DFT results

According to LDA, GeO6Si2 (C222) (-2% isotropic strain within the (001) plane) has a volume of 14 Å³/atom.
According to PBE, ScN (P63/mmc) has a volume of 12 Å³/atom. Measurements on ScN (Fm-3m) find a volume of 11.39 Å³/atom (diffraction).
According to PET-OMAD-S (machine-learned potential), Y2InP3 (P-6m2) has a volume of 22 Å³/atom.
According to PBE, FeMnNi (P3m1) has a volume of 11 Å³/atom.
At the vdW-DF level, beta-trisilicon tetranitride (P63 starting geometry) shows a volume of 11 Å³/atom. When it is measured, the volume is 10.39 Å³/atom (200 K, diffraction).
At the r²SCAN level, Mg2FeH6 (Fm-3m) shows a volume of 7 Å³/atom. In the lab, Mg2FeH6 (Fm-3m) shows a volume of 7.38 Å³/atom (diffraction).
According to PBEsol, AsB3NP (Cm) has a volume of 10 Å³/atom.
At the PBE level, zirconium(IV) silicate (F-43m) shows a volume of 24 Å³/atom. As measured, ZrSiO4 (I41/amd) has a volume of 10.94 Å³/atom (diffraction).
According to PET-MAD-S 1.6 (machine-learned potential), K2Se5Sn2 (C2/c) (under an applied pressure of 1.5 GPa) has a volume of 29 Å³/atom.
At the PBE level, Li2TaNbO6 (R-3) (at 4 GPa) shows a volume of 11 Å³/atom.
According to PBE, In3STe2 (P-3m1) (-1.5% isotropic strain within the (0001) plane) has a volume of 28 Å³/atom.
At the MACE-MPA-0 (machine-learned potential) level, ZrRuAs (P-62m) shows a volume of 17 Å³/atom.
According to r²SCAN, M'-YTaO4 (P2/c) has a volume of 12 Å³/atom. When YTaO4 (P2/c) is measured, the volume is 12.21 Å³/atom (diffraction).
According to r²SCAN, cubic Laves phase Pd2Sr (Fd-3m) has a volume of 20 Å³/atom. As measured, it has a volume of 19.77 Å³/atom (diffraction).
According to PBE, NbO8ScSi2 (I-4m2) (+1.2% isotropic strain within the (001) plane) has a volume of 11 Å³/atom.
At the vdW-DF-cx level, Ba2S3 (I4_1md) (uniaxial strain ∥ [001]: +4.5%) shows a volume of 28 Å³/atom.
According to PBE, AsGa2P (P3m1) has a volume of 22 Å³/atom.
According to MACE-MPA-0 (machine-learned potential), PdAuSn8 (C222) (+1.6% uniaxial strain along [010]) has a volume of 26 Å³/atom.
According to GFN1-xTB (tight binding), Ge5Si9 (C2) (-0.8% isotropic strain within the (001) plane) has a volume of 23 Å³/atom.
According to non-SCC DFTB (tight binding), beta-cristobalite silicon(IV) oxide (I-42d) (+1% isotropic strain within the (001) plane) has a volume of 14 Å³/atom. Experiment gives unstrained SiO2 (P3221) a volume of 12.54 Å³/atom (diffraction).
At the PBEsol level, BST 50/50 (P4/mmm) (+3.6% isotropic strain within the (110) plane) shows a volume of 13 Å³/atom.
According to LDA, rock-salt gallium mononitride (Fm-3m) has a volume of 9 Å³/atom. In experiments on GaN (P63mc), the volume is 11.52 Å³/atom (diffraction).
According to GFN1-xTB (tight binding), S3Se5W4 (Pm) has a volume of 18 Å³/atom.
According to PBEsol, AsIn2N (P3m1) (-0.5% isotropic strain within the (0001) plane) has a volume of 21 Å³/atom.
According to LDA, manganous iodide (C2/m) (uniaxial strain ∥ [010]: -0.8%) has a volume of 31 Å³/atom.
At the PBE level, BaYCu2O5 (P4/mmm) shows a volume of 13 Å³/atom.
At the PW91 level, CdMg2Sb2 (P-3m1) shows a volume of 28 Å³/atom.
According to SevenNet-l3i5 (machine-learned potential), ScAl3O6 (R3) has a volume of 9 Å³/atom.
According to SCAN, anatase hafnium(IV) oxide has a volume of 14 Å³/atom. When HfO2 (P21/c) is measured, the volume is 11.53 Å³/atom (diffraction).
According to PBE+D3(BJ), B4N3Sb (Imm2) has a volume of 13 Å³/atom.
At the LDA level, titanium(II) chloride (P-3m1) (under an applied pressure of 1.5 GPa) shows a volume of 17 Å³/atom.
According to LDA, TaN (P-62m) (-3% biaxial strain in the (0001) plane) has a volume of 10 Å³/atom. Experimentally, unstrained TaN (P-62m) has a volume of 11.34 Å³/atom (diffraction).